DFT (LDA) run on CoSc₃C₄ (Immm, no. 71) finished: atomic volume = 10.6 Å³/atom [measured: volume 11.11 Å³/atom (293 K, diffraction)]
DFT-r2SCAN run on LuThAl6 (P-6m2), (11-20) surface, 12.6 Å film finished: mean distance to the closest neighbouring atom = 2.796 Å, slab thickness between the outermost nuclei = 12.27 Å, minimum atomic pair distance r_min = 2.667 Å